HSE06@PBE predicts that cubic Mg1 S8 Y4 Zn1 (F-43m, no. 216) (+0.75% axial strain in the [111] direction) has a calculated smallest direct gap of 2.182 eV. PBE0@PBE predicts that trigonal Ga1 O4 Sb1 (P3121, no. 152) (constrained to the GaAsO4 lattice) has a calculated smallest direct gap of 4.394 eV. DFT-LDA predicts that cubic Li1 Na1 Se1 (F-43m, no. 216) (under biaxial strain of -1.5% in the (001) plane) has a calculated smallest direct gap of 2.614 eV. WC predicts that rock-salt InN (Fm-3m) (on the lattice of ScN) has a calculated smallest direct gap of 1.704 eV. Experiment gives unstrained InN (P63mc) a band gap of 0.68 eV (300 K, direct). GGA-PBEsol gives orthorhombic Mg1 O4 Zn3 (Pmm2, no. 25) (+0.8% axial strain in the [100] direction) a calculated smallest direct gap of 1.331 eV. As measured, Mg0.25Zn0.75O (alloy, wurtzite, P63mc) has a band gap of 3.8 eV (film, 300 K, optical absorption). GW (G₀W₀@PBE) gives rhombohedral Ca1 O3 Ti1 (R3m, no. 160) a calculated smallest direct gap of 4.713 eV. Measurements on Ca1 O3 Ti1 (orthorhombic perovskite, Pnma) find a smallest direct gap of 3.5 eV (Gamma-Gamma, approximate). r2SCAN+D3(BJ) predicts that hexagonal As1 B1 Ga1 N1 (P-6m2, no. 187) (at p = 1 GPa) has a calculated smallest direct gap of 0.870 eV. TPSS gives monoclinic Nb1 O8 Sc2 Ta1 (P2, no. 3) (+1.2% axial strain in the [100] direction) a calculated smallest direct gap of 3.780 eV. revPBE predicts that TiZr2O6 (Immm) has a calculated smallest direct gap of 1.951 eV. DFT-LDA gives Sn2OF2 (C2/m) (+1% biaxial strain in the (001) plane, other dimensions held) a calculated smallest direct gap of 2.575 eV. HSEsol predicts that orthorhombic Al1 N4 Sc3 (Cmmm, no. 65) ((001) in-plane biaxial strain of +1.6%, no out-of-plane cell relaxation) has a calculated smallest direct gap of 1.306 eV. GLLB-SC predicts that trigonal Ga1 In1 P2 (P3m1, no. 156) has a calculated smallest direct gap of 1.387 eV. Measurements on Ga0.5In0.5P (alloy, F-43m) find a band gap of 1.9 eV (298 K, direct, random alloy (disordered Ga/In)).